DFT results

We ran optB88-vdW on CdCu (space group Pm-3m, cubic) (ε_biax = +1.5% in the (001) plane) (remark: doubtful) and found that its energy relative to the unstrained structure is 1.749 meV per atom. When Mo2Ti (space group Fmmm, orthorhombic) is calculated with DFT-PBE, the computed bandgap energy is 0.00 eV. When ordered Ba0.5Ca0.5F2 (space group P4/mmm, tetragonal) (ε_biax = +2% in the (001) plane) is calculated with HSE06@PBE, the computed minimum direct band gap is 8.530 eV. We ran revPBE on InScN2 (space group P3m1) and found that its E_form is -0.83 eV/atom. When TiTa (space group P-3m1) is calculated with EAM (force field), the V/N is 17.8 Å3/atom. We ran DFT-PBEsol on TiTa2ZrSi4 (space group Pmm2, orthorhombic) and found that its E_form is -0.46 eV/atom. We ran MACE-MPA-0 (machine-learned potential) on InCuSSe (space group I212121, orthorhombic) (ε_biax = -1.5% in the (001) plane) and found that its V/N is 23.4 Å3/atom. We ran DFT-PBE on Nb4Ta2HfN7 (space group Cm, monoclinic) and found that its V/N is 11.0 Å3/atom. When CdMgSSe (space group P3m1, trigonal) (ε_biax = -0.8% in the (10-10) plane) is calculated with AM05, the V/N is 25.8 Å3/atom. When Mn2CsP2 (space group I4/mmm, tetragonal) (in the ferromagnetic phase) is calculated with DFT-r2SCAN (remark: doubtful: it includes the strain energy of another functional's geometry), the E_form is -0.54 eV/atom. We ran LDA (VWN) on InAuCl4 (space group C2/m, monoclinic) and found that its computed bandgap energy is 0.69 eV. When a 2D slab of MoTe2 (+1% equibiaxial in-plane strain) is calculated with MS2, the CBM effective mass is 0.52 m_0. When Na2NiCoAs2 (space group P-4m2) (-1.5% biaxial strain in the (110) plane) is calculated with DFT-PBE, the density of states N(E) averaged over approximately EF ± 0.2 eV is 0.676 states/eV per atom, the spin polarization ratio near the Fermi energy is -2.11 %, the largest atomic spin magnetic moment is 1.091 μ_B, the energy relative to the unstrained structure is 2.702 meV per atom and the direction-averaged in-plane stress σip (positive for tension) is -1.514 GPa. When TaCrO4 (space group Pmn21, orthorhombic) (antiferromagnetic order between adjacent (001) planes) is calculated with DFT-r2SCAN, the largest atomic spin magnetic moment is 2.233 μ_B. When GaSc2N3 (space group P3m1, trigonal) (at the lattice parameters of In2GaN3) is calculated with DFT-PBEsol, the C33 is 181.6 GPa, the C44 is 49.25 GPa, the Poisson's ratio (Hill) is 0.292, the vL (polycrystal) is 7.003 km/s, the speed of sound (shear waves, polycrystal) is 3.795 km/s and the Debye characteristic temperature from elastic data is 521.8 K. We ran DFT-r2SCAN on AlGa5Sb6 (space group P3m1, trigonal) (ε_biax = +1.5% in the (11-20) plane) and found that its energy relative to the unstrained structure is 4.408 meV per atom and its direction-averaged in-plane stress σip (positive for tension) is 1.670 GPa. We ran DFT-PBE on a 2D slab of GeS (at the lattice parameters of GeSe) and found that its conduction band minimum below the vacuum level is 3.53 eV. We ran DFT-PBEsol on CdPbCs2Cl6 (space group P4/mmm, tetragonal) (ε_biax = +1% in the (001) plane) and found that its V/N is 32.5 Å3/atom. We ran DFT-PBE on ScLa3O6 (space group Amm2, orthorhombic) and found that its E_form is -3.45 eV/atom. We ran DFT-PBE on Pt5La (space group P6/mmm, hexagonal) and found that its V/N is 19.1 Å3/atom. Experiment gives it a volume of 18.42 Å³/atom (diffraction). We ran PBE+U on ZrFeO3 (space group R3c, rhombohedral) and found that its computed bandgap energy is 2.89 eV. When MnGeO3 (space group R3c) (-1.2% biaxial strain in the (0001) plane) is calculated with DFT (LDA), the total magnetic moment per atom is 0.00 μB/atom. When Sn3Cu (space group C2/m, monoclinic) is calculated with DFT-PBE, the density of states N(E) averaged over approximately EF ± 0.2 eV is 0.432 states/eV per atom. We ran rSCAN on a sheet of Sn3PbO4 (+1.6% uniaxial strain in its plane, at right angles to a shortest lattice vector, other dimensions held) and found that its computed minimum direct band gap is 3.088 eV.